Within r2SCAN meta-GGA, BaMgCu in P4/nmm (+2% biaxial strain in the (001) plane) (remark: doubtful) is found to have a strain energy per atom of 2.228 meV per atom.
Ca2ClFeO3 in P4/nmm (ε_biax = -2% in the (001) plane) was studied in SevenNet-l3i5 (machine-learned potential), where its atomic volume equals 15 Å3/atom. Measurements on unstrained Ca2ClFeO3 (P4/nmm) find a volume of 14.44 Å³/atom (diffraction).
Within r2SCAN meta-GGA, Co4Si in I4/m (spins ferromagnetic) is found to have a cell parameter a of 5.486 Å, a cell length c of 3.596 Å, a crystal density of 8.097 g/cc and an average nearest-neighbor distance of 2.432 Å.
AsBiS3Sb2Te3 in Pm was studied in r2SCAN+D3(BJ), where its R at 589 nm equals 53.92 %, its n(589 nm) equals 5.146, its k at 589 nm equals 2.627, its n(193 nm) equals 1.015 and its k at 193 nm equals 1.607.